{"formula": "cubic diamond (C)", "experimental value": "band gap 5.47 eV (diamond)", "xc": "HSE06", "theoretical bandgap [eV]": 5.5}
{"formula": "ordered Ta0.5Nb0.5P", "sg": "Imm2", "case": "+2.4% equibiaxial strain in (010)", "xc": "HSE03", "theoretical bandgap [eV]": 0.0}
{"formula": "Ca4P2O", "sg": "I4/mmm", "case": "+0.75% biaxial strain in the (110) plane", "xc": "GLLB-SC", "theoretical bandgap [eV]": 2.8}
{"formula": "ordered SnSe0.5S1.5", "sg": "R-3m", "xc": "HSE06@PBE", "theoretical bandgap [eV]": 1.5}
{"formula": "hcp Ni", "sg": "P6_3/mmc", "case": "opposite spins on successive (11-20) layers", "experimental value": "Ni (Fm-3m): band gap 0 eV (a metal, no gap)", "xc": "PBEsol", "theoretical bandgap [eV]": 0.0}
{"formula": "Cd2 Mn3 O8", "sg": "C2/m", "case": "(010)-plane biaxial strain: +3%, cell clamped out of plane", "xc": "LDA", "theoretical bandgap [eV]": 0.4}
{"formula": "Cd6S5Se", "sg": "P3m1", "case": "+1.6% biaxial strain in the (10-10) plane, other dimensions held", "xc": "GLLB-SC", "theoretical bandgap [eV]": 1.7}
{"formula": "Cd2 Hg1 Se1 Te2", "sg": "P3m1", "case": "(0001)-plane biaxial strain: +1.5%, cell clamped out of plane", "xc": "LDA", "theoretical bandgap [eV]": 0.0}
{"formula": "TiAl", "sg": "P-6m2", "case": "-3% biaxial strain in the (0001) plane", "experimental value": "unstrained TiAl (phase not stated): band gap 0 eV (metallic, no gap)", "xc": "LDA", "theoretical bandgap [eV]": 0.0}
{"formula": "1T-PtS2", "sg": "P-3m1", "case": "in the unit cell of PtSe2", "experimental value": "unstrained PtS2 (P-3m1): band gap 0.95 eV", "xc": "HSE06", "theoretical bandgap [eV]": 0.7}
{"formula": "ordered Tl2Ga0.5Al0.5Sb3", "sg": "Pm", "xc": "PBE", "theoretical bandgap [eV]": 0.0}
{"formula": "Rb4SnO4", "sg": "P-1", "case": "+3% uniaxial strain along [100]", "xc": "SCAN", "theoretical bandgap [eV]": 2.6}